We ran PBE on trigonal AlB₅N₆ [P3m1, No. 156] (uniaxial strain ε = -2% along [1-100]) and found that its volume is 7 Å³ per atom.
We ran MACE-MPA-0 (machine-learned potential) on monoclinic ZnHg₃Te₄ [Cm, No. 8] and found that its volume is 35 Å³ per atom.
When cubic Mg₂Sn is calculated with vdW-DF2, the volume is 28 Å³ per atom. As measured, it has a volume of 25.73 Å³/atom (diffraction).
We ran PBE+U on tetragonal SrCaZr₂O₆ [P4/mmm, No. 123] and found that its volume is 14 Å³ per atom.
We ran PET-OMat-S (machine-learned potential) on GaIn2AsSb2 [Imm2] and found that its volume is 32 Å³ per atom.
We ran SevenNet-0+D3(BJ) (machine-learned potential) on γ-H₂CdO₂ and found that its volume is 10 Å³ per atom. Measurements on it find a volume of 9.85 Å³/atom (diffraction).
We ran PBE on monoclinic Ir₃Te₅Se [Cm, No. 8] and found that its volume is 24 Å³ per atom.
We ran PBEsol on L12 Pt₃In ((111) plane strained biaxially by -0.8%) and found that its volume is 16 Å³ per atom. In the lab, unstrained Pt3In (Pm-3m) shows a volume of 15.86 Å³/atom (diffraction).
We ran revPBE on cubic TiO₂ [Fm-3m, No. 225] and found that its volume is 10 Å³ per atom. Measurements on TiO2 (P42/mnm) find a volume of 10.39 Å³/atom (diffraction).
We ran PET-MAD-S 1.6 (machine-learned potential) on tetragonal Lu₆ZnInC₂ [P4/mmm, No. 123] and found that its volume is 21 Å³ per atom.
We ran SevenNet-l3i5 (machine-learned potential) on trigonal HgZnSe₂ [P3m1, No. 156] and found that its volume is 27 Å³ per atom.
We ran PET-OMat-S (machine-learned potential) on hexagonal RuZrN₂ [P-6m2, No. 187] and found that its volume is 11 Å³ per atom.
When orthorhombic Y₂Ru₂GeSi [Pmn2₁, No. 31] is calculated with PBE, the volume is 18 Å³ per atom.
We ran LDA on ZnGa2S2Se2 [Cmm2] (remark: doubtful) and found that its volume is 21 Å³ per atom.
When Na2Li2OSe [R3m] is calculated with SevenNet-0 (machine-learned potential), the volume is 17 Å³ per atom.
We ran PBEsol on hexagonal SrAgAs [P6₃/mmc, No. 194] and found that its volume is 24 Å³ per atom. Experimentally, it has a volume of 24.55 Å³/atom (diffraction).